Computed values

* cubic Hf3 Ni3 Sb4 (space group I-43d, #220): r2SCAN orientationally averaged coefficient of linear thermal expansion α_L at 300 K from fully quasiharmonic r²SCAN calculations 11.2 10⁻⁶/K, percentage of the positive CTE contribution offset by negative-Grüneisen modes at 300 K (r2SCAN) 0.00 %
* cubic Cr4 Cu3 O12 Y1 (space group Im-3, #204): r²SCAN+U mean atomic volume 9.6 Å3/atom
* monoclinic Pb2 Rh3 S2 (space group C2/m, #12): r²SCAN+rVV10 a-axis plasma energy ħω_p 2.49 eV, ω_p (E ∥ b) 2.29 eV, c-axis plasma frequency 1.86 eV, largest principal plasma frequency 2.62 eV
* KBiO2 (space group C2/c): HSE06 computed min. direct gap 2.72 eV
* WAlB MAB phase(150): r2SCAN surface energy γ 2.20 J/m²
* CeNiGa (space group P-62m): r2SCAN formation energy -0.60 eV atom⁻¹
* orthorhombic In4 Se3 (space group Pnnm, #58): r2SCAN formation energy -0.57 eV atom⁻¹
* rhombohedral Fe4 Ir1 (space group R-3m, #166): r²SCAN+rVV10 redness minus yellowness (a* − b*) -8.0
* zinc-blende AlP (space group F-43m, #216): DD-RSH-CAM computed smallest vertical gap relative to the band gap E_g, both from DD-RSH-CAM 1.84 eV
* B1 YC: r2SCAN mean atomic volume 16.5 Å3/atom
* monoclinic Mg4 Se5 Zn1 (space group P2_1, #4): DD-r²SCANH with spin-orbit coupling difference between the lowest direct and fundamental band gaps (E_dir − E_g) in DD-r2SCANH 0.00 eV
* monoclinic Li2 S4 Sn1 Zn1 (space group Pc, #7): r²SCAN+rVV10 density ρ 3.21 g/cc, E_compound − E_competing phases -5 meV per atom, energy of cohesion 3.64 eV atom⁻¹; vs observed: Li2 S4 Sn1 Zn1 (phase not stated): density 3.173 g/cm³ (calculated from X-ray cell)
* tetragonal Al3 La1 Mg1 (space group I-4m2, #119): r2SCAN r2SCAN London penetration depth λ_L in the clean limit, including any SOC correction 73 nm, r2SCAN superconducting coherence length in the clean limit, including any spin-orbit correction 1643 nm, λ⟨ω²⟩ (r2SCAN, with any SOC correction) 208 meV², Allen-Dynes logarithmic average frequency ω_ln (r2SCAN, any SOC correction included) 17.0 meV
* Ba4Nb2O9 (space group P63/m): r²SCANh computed min. direct gap 4.98 eV, density ρ 5.52 g/cc, E_compound − E_competing phases -8 meV per atom
* MAX-phase Sc2GaC(10-10): r2SCAN work function φ 2.76 eV
* orthorhombic Cu1 Ni3 O6 (space group Cmmm, #65): r²SCANh mean atomic volume 9.0 Å3/atom
* HfZr2N (space group P63/mmc): r²SCAN, from the Fermi surface mean plasma energy ħω_p 3.53 eV
* YAu2Zn3 (space group P6/mmm), (11-20) surface: r2SCAN surface energy γ 1.19 J/m²
* triclinic In2 O6 Zn3(001) (space group P1, #1): r2SCAN surface energy γ 0.42 J/m²
* monoclinic Cd2 S3 Te1 Zn2 (space group C2, #5): phonons at Γ and the response to a field (r²SCAN+rVV10) static dielectric constant ε_s (AMSET input) 9.6, effective polar phonon energy 34 meV
* rhombohedral I2 Te1 Y2 (space group R-3m, #166): G0W0@r²SCAN hot-electron lifetime at 2 eV (G0W0) 3.1 fs, electron inelastic mean free path λ at 2 eV in the G0W0 approximation 1.0 nm, electron inelastic mean free path λ at 5 eV in the G0W0 approximation 0.5 nm
* HfGeH (space group C2/m): r²SCAN, at 300 K with vibrations mean atomic volume at T = 300 K (r²SCAN, lattice vibrations included) 13.89 Å3/atom
* monoclinic C1 K1 N5 O2 (space group P2_1/c, #14): HSE06 computed electronic band gap 4.21 eV
* orthorhombic BaSi2 (space group Pnma): r2SCAN mean atomic volume 29.5 Å3/atom; vs observed: volume 29.03 Å³/atom (diffraction)